{"formula": "MoV2O8", "sg": "Cm, monoclinic", "case": "2D form, 2L", "xc": "LDA", "hole mass (harmonic mean over directions) [m_e]": 7.779}
{"formula": "PbCu7AgN3", "sg": "Cm, monoclinic", "case": "two widely spaced dopants", "xc": "r²SCAN+SOC", "remark": "doubtful: it includes the strain energy of another functional's geometry", "interaction energy of the pair (negative for attraction) [eV]": -0.734}
{"formula": "zinc-blende CdS", "sg": "F-43m", "case": "In substituting for Cd, 1 in 16", "xc": "PBEsol+D3", "remark": "doubtful: it includes the strain energy of another functional's geometry", "substitution energy [eV]": 0.72}
{"formula": "WSe2 (tungsten diselenide)", "case": "bismuth atom occupying a tungsten lattice site in a sheet, on 1 of 12 sublattice sites", "xc": "PET-OMAD-S (machine-learned potential)", "substitution energy [eV]": 4.01}
{"formula": "ordered Hg0.5Zn0.5F2", "sg": "Cmmm, orthorhombic", "xc": "LDA", "formation energy [eV per atom]": -1.96}
{"formula": "NbBiCa2O6", "sg": "Amm2, orthorhombic", "case": "tungsten atom occupying a niobium lattice site, on 1 of 4 sublattice sites", "xc": "HSEsol", "theoretical widest gap near the Fermi level [eV]": 2.034, "theoretical gap between filled and empty levels [eV]": 1.910, "net spin moment of the cell [μB]": 1, "largest spin moment on one atom [μB]": 0.692}
{"formula": "ordered Sn0.5Si0.5O2", "sg": "P-421m, tetragonal", "case": "neutral oxygen vacancy defect (3-fold site), supercell of 24 atoms", "xc": "HSE", "theoretical widest gap near the Fermi level [eV]": 2.913, "theoretical gap between filled and empty levels [eV]": 2.913}
{"formula": "beta-mercury sulfide", "xc": "GGA-PBE", "remark": "doubtful: it includes the strain energy of another functional's geometry", "formation energy [eV per atom]": -0.17, "observed": "formation enthalpy = -12.9 kcal/mol (metacinnabar)"}
{"formula": "AlCuCo", "sg": "I4mm, tetragonal", "xc": "WC", "density of states within about 0.2 eV of the Fermi level [states/eV per atom]": 0.519, "mean Fermi velocity [10⁵ m/s]": 3.617}
{"formula": "Al4Ni3Pt", "sg": "P4/mmm, tetragonal", "xc": "r²SCAN", "density of states within about 0.4 eV of the Fermi level [states/eV per atom]": 0.413}
{"formula": "AlBAsSb", "sg": "R3m, rhombohedral", "case": "neutral interstitial hydrogen atom, 28-atom supercell, elemental reference states", "xc": "r²SCAN", "remark": "doubtful: it includes the strain energy of another functional's geometry", "formation energy [eV]": 0.82}
{"formula": "GeSi2C2Sn", "sg": "Cm, monoclinic", "case": "antimony atom occupying a silicon lattice site, on 1 of 10 sublattice sites", "xc": "AM05", "density of states within about 0.4 eV of the Fermi level [states/eV per atom]": 0.254}
{"formula": "BiSb3Te2Se4", "case": "sheet", "xc": "GGA-PBE", "remark": "doubtful: it includes the strain energy of another functional's geometry", "formation energy [eV per atom]": -0.21}
{"formula": "MoSSe", "sg": "R3m", "case": "Cl substituting for S, under -3% of biaxial strain in the (0001) plane (on the ordered crystal's own axes), 6.25% Cl", "xc": "PBE+D3(BJ)", "theoretical widest gap near the Fermi level [eV]": 0.797, "theoretical gap between filled and empty levels [eV]": 0.000, "observed": "MoSSe (Janus 1H monolayer, P3m1): optical gap = 1.75 eV (monolayer, 77 K, photoluminescence)"}
{"formula": "GaAlZnSe4", "sg": "I-4, tetragonal", "xc": "r²SCAN", "bulk modulus [GPa]": 44}
{"formula": "Al3AsN2", "sg": "Cmc21, orthorhombic", "xc": "GGA-PBE", "hole mass (harmonic mean over directions) [m_e]": 0.886}
{"formula": "MoReS2Te2", "sg": "Imm2", "xc": "optB88-vdW", "density of states within about 0.4 eV of the Fermi level [states/eV per atom]": 0.436}
{"formula": "TaMoS4", "sg": "P-6m2", "case": "neutral Mo vacancy, 24-atom cell", "xc": "optB88-vdW", "remark": "doubtful", "density of states within about 0.4 eV of the Fermi level [states/eV per atom]": 0.688}
{"formula": "Sr (strontium)", "sg": "Fm-3m, cubic", "xc": "r²SCAN+D3(BJ)", "remark": "doubtful: differences from other cells or methods may come from unequal k-meshes, smearings or other settings", "bulk modulus [GPa]": 13, "observed": "bulk modulus = 11.8 GPa (fcc, 293 K, adiabatic)"}
{"formula": "Ag4Sb4Se7S", "sg": "R3m, rhombohedral", "xc": "GGA-PBEsol", "formation energy [eV per atom]": -0.18}
{"formula": "Ti2Si3C5", "sg": "P3m1", "case": "neutral Si vacancy (site 1 of 3), 30-atom cell", "xc": "GGA-PBEsol", "remark": "doubtful: the moment doesn't fit the electron count, so bands are partly filled on this k-mesh", "net spin moment of the cell [μB]": 0.842, "largest spin moment on one atom [μB]": 0.273}
{"formula": "AuAg6", "sg": "R-3", "xc": "PET-OMat-S (machine-learned potential)", "remark": "without LO-TO splitting", "highest zone-center phonon [cm⁻¹]": 145}
{"formula": "KLaSiS4", "sg": "P21/m", "case": "Cl substituting for S (site 3 of 3), 12.5% Cl", "xc": "GGA-PBEsol", "net spin moment of the cell [μB]": 1, "largest spin moment on one atom [μB]": 0.178}
{"formula": "Ca4Cl5F3", "sg": "P-43m, cubic", "xc": "LDA", "remark": "doubtful", "hole mass (harmonic mean over directions) [m_e]": 0.928}